Computed values

MgGa2SiAs4 (I-42m, tetragonal), (100)-oriented surface, 14.4-Å-thick slab / vdW-DF3-opt2 / calculated energy gap: 0.00 eV
Ag5Al3 (R3m), (11-20) surface, 5.8 Å film / r2SCAN+D3(BJ)-ATM / calculated energy gap: 0.00 eV
FrNa2Cu3P2 (R-3m, rhombohedral) / sX-LDA / calculated energy gap: 1.49 eV
LiTaCoGa (F-43m), (110) surface, 4.1 Å film / r2SCAN+rVV10 / calculated energy gap: 0.00 eV
Sc2InAl2N5 (Imm2, orthorhombic), (010)-oriented surface, 8.8-Å-thick slab / HSE06 hybrid DFT / calculated energy gap: 2.73 eV
Ga7N3As4 (R3, rhombohedral) / rMS-RPBEl / calculated energy gap: 0.54 eV
Ba2CaF6 (Immm, orthorhombic) / HISS / calculated energy gap: 9.70 eV
Ti2Sn3S4Se6 (Cm, monoclinic) / HISS / calculated energy gap: 1.17 eV
ZnHfN2 (I-42d) / HSE06 hybrid DFT / calculated energy gap: 3.26 eV
K2Hg2AsSb (P3m1), (11-20) surface, 4.7 Å film / HSE06 hybrid DFT / calculated energy gap: 1.52 eV
NbV4Mn5 (P4/mmm, tetragonal), (101)-oriented surface, 11.3-Å-thick slab / HSE06 hybrid DFT / calculated energy gap: 0.00 eV
PbBrI (Pnma), (001) surface, 10.6 Å film / HSE06 hybrid DFT / calculated energy gap: 3.05 eV
ordered Zr0.5Ti0.5Mn2, (10-10)-oriented film, ~12 Å thick / HSEsol / calculated energy gap: 0.00 eV
CsLiHgF6 (P312, trigonal) / HSE06 hybrid DFT / calculated energy gap: 0.00 eV
Hf2Ni3Cu4 (C2/m, monoclinic), (001)-oriented surface, 12.0-Å-thick slab / HSE06 hybrid DFT / calculated energy gap: 0.00 eV
GaTaO4 (C2/m, monoclinic), (110)-oriented surface, 7.2-Å-thick slab / HSE06 hybrid DFT / calculated energy gap: 5.42 eV; vs observed: bulk GaTaO4 (P2/c): band gap 4.61 eV (powder, diffuse reflectance)